{"formula": "In10SnS14", "sg": "Pm", "xc": "the RPA on formation and cohesion (on r2SCAN's orbitals)", "atomisation energy per atom within the random phase approximation (RPA) [eV/atom]": 3.34}
{"formula": "α-PbO2-type MgF2", "experiment": "MgF2 (P42/mnm): cohesive energy = 363.7 kcal/mol (298 K), formation enthalpy = -1124 kJ/mol (quoted CODATA key value)", "xc": "the RPA on formation and cohesion (on r2SCAN's orbitals)", "atomisation energy per atom within the random phase approximation (RPA) [eV/atom]": 4.76, "ACFDT-RPA formation energy [eV/atom]": -3.82}
{"formula": "HgCd2", "sg": "I4/mmm", "xc": "the RPA on formation and cohesion (on r2SCAN's orbitals)", "atomisation energy per atom within the random phase approximation (RPA) [eV/atom]": 0.82, "ACFDT-RPA formation energy [eV/atom]": -0.01}
{"formula": "C3S2", "sg": "Cmce", "xc": "the RPA on formation and cohesion (on r2SCAN's orbitals)", "atomisation energy per atom within the random phase approximation (RPA) [eV/atom]": 4.68, "ACFDT-RPA formation energy [eV/atom]": 0.67}
{"formula": "Ti5CN4", "sg": "I4/m", "xc": "the RPA on formation and cohesion (on r2SCAN's orbitals)", "atomisation energy per atom within the random phase approximation (RPA) [eV/atom]": 6.54}
{"formula": "ordered MgSe0.75S0.25", "sg": "R3m", "xc": "the RPA on formation and cohesion (on r2SCAN's orbitals)", "atomisation energy per atom within the random phase approximation (RPA) [eV/atom]": 3.47, "ACFDT-RPA formation energy [eV/atom]": -1.56}
{"formula": "SrNiF6", "sg": "P42/mcm", "xc": "the RPA on formation and cohesion (on r2SCAN's orbitals)", "atomisation energy per atom within the random phase approximation (RPA) [eV/atom]": 3.74, "ACFDT-RPA formation energy [eV/atom]": -2.47}
{"formula": "LiPdAg4", "sg": "C2/m", "xc": "the RPA on formation and cohesion (on r2SCAN's orbitals)", "atomisation energy per atom within the random phase approximation (RPA) [eV/atom]": 2.81, "ACFDT-RPA formation energy [eV/atom]": -0.15}